DFT results

Within HSE06+D3, Nb₂O₅ (space group Pmmn, no. 59) is found to have a calculated E_gap of 3.77 eV. As measured, Nb2O5 (phase not stated) has a band gap of 3.4 eV (n-type).
A thin (001)-oriented layer of YPt₄Ge (thickness ≈ 14 Å, indices referred to the ordered cell, Lu substituted for the outermost Y) was studied in PBEsol, where its average nearest-neighbour interatomic distance equals 2.577 Å, its out-of-plane distance between the outermost atoms equals 11.42 Å and its distance from a substituted site to the nearest host atom in the film equals 2.744 Å.
A neutral Zn vacancy (site 2 of 3) in Mg3CdZn3O7 (space group Cm) (28-atom cell, from the pure elements) was studied in vdW-DF2 (remark: doubtful: it includes the strain energy of another functional's geometry), where its formation enthalpy equals 6.06 eV.
A neutral vacancy on the germanium sublattice in V₆AlGe (space group Pm3̄, no. 200) (32-atom simulation cell) was studied in PBEsol, where its D(E) averaged from about 0.4 eV below to about 0.4 eV above EF equals 1.425 states/eV per atom, its total magnetization of the cell equals 0.000 Bohr magnetons and its largest local magnetic moment (spin contribution) equals 0.000 Bohr magnetons.
CrVP₂O₈F₂ (space group P1̄, no. 2) was studied in r2SCAN, where its largest local magnetic moment (spin contribution) equals 2.663 Bohr magnetons.
HfPd₂Cu (space group Pmmn, no. 59) was studied in PBEsol, where its θD from the mean sound velocity equals 308.8 K.
Within r2SCAN, the (112̄0) surface of Ta₂C (space group P3̄1m, no. 162) (10.7 Å thick film) is found to have an average nearest-neighbour interatomic distance of 2.141 Å, a slab thickness d between the centres of the outermost atoms of 9.455 Å and a min. internuclear distance of 2.058 Å.
Within SevenNet-0 (machine-learned potential), CO₂ (space group C2, no. 5) is found to have an average volume per atom of 9.5 Å3/atom. When CO2 (Pa-3) is measured, the volume is 14.82 Å³/atom (150 K, diffraction).
Within r2SCAN, Cd₂MgZn₃O₆ (space group Cm, no. 8) (remark: doubtful: it includes the strain energy of another functional's geometry) is found to have a heat of formation of -1.70 eV atom⁻¹.
Ta2Mo4RuIr (space group Pmmm) was studied in LDA, where its heat of formation equals -0.14 eV atom⁻¹.
Within HSE06, a neutral hydrogen interstitial defect in MoZnInF₆ (space group P312, no. 149) (27-atom simulation cell) is found to have a calculated gap between the highest occupied and lowest unoccupied levels of 2.916 eV, a total magnetization of the cell of 8 Bohr magnetons and a largest local magnetic moment (spin contribution) of 2.001 Bohr magnetons.
Within PBEsol, Ti substituting for Nb in FeNbGe2 (space group P4/nmm) (1 in 8) is found to have a substitutional energy of -0.42 eV.